Calculated properties

HSE06+D3 run on Cr2AlC MAX phase (space group P63/mmc, no. 194) finished: lattice parameter a = 2.831 angstrom, length of lattice vector c = 12.848 angstrom [lab value: a = 2.86, c = 12.8 Å]
DFT-PBEsol run on hcp Dy (space group P63/mmc) finished: volume per atom = 30.0 Å³ per atom [lab value: volume 31.52 Å³/atom (diffraction)]